First-principles data

compound	space group	case	theory	remark	result	observed
Ga4PAs3	P3m1	at 6 GPa	PW91	-	calculated smallest direct gap 0.809 eV	Ga4PAs3 (alloy, F-43m): band gap 1.72 eV (film, photoluminescence)
orthorhombic TiFe6Si6	#65	-	PBEsol	-	density of states within about 0.4 eV of the Fermi level 1.196 states/eV per atom; largest spin moment on one atom 1.195 μB	-
trigonal HfSeS	#164	under biaxial strain of +3% in the (0001) plane	LDA	-	volume 23.0 Å³ per atom	-
monoclinic FeCoPt	#12	(100) in-plane biaxial strain of +3%, no out-of-plane cell relaxation	rSCAN	-	net moment 1.75 μB per atom	-
Li2ZnCdP2	P-4m2	-	PBE	-	lowest optical phonon at the zone centre (negative if imaginary) 86.72 cm⁻¹	-
tetragonal ScCd2NbO6	#123	constrained to the ScCd2VO6 lattice	PW91	doubtful	density of states within about 0.2 eV of the Fermi level 0.018 states/eV per atom	-
trigonal MoSi4C5	#156	-	GFN1-xTB (tight binding)	-	density of states within about 0.2 eV of the Fermi level 0.260 states/eV per atom; shear modulus (Hill average) 104.2 GPa; Young's modulus (Hill average) 260.1 GPa; elastic constant C11 344.4 GPa; elastic constant C12 110.8 GPa; elastic constant C13 76.69 GPa	-
InGa3Se2S2	P3m1	at 2 GPa	PBE+D3(BJ)	-	volume 23.0 Å³ per atom	-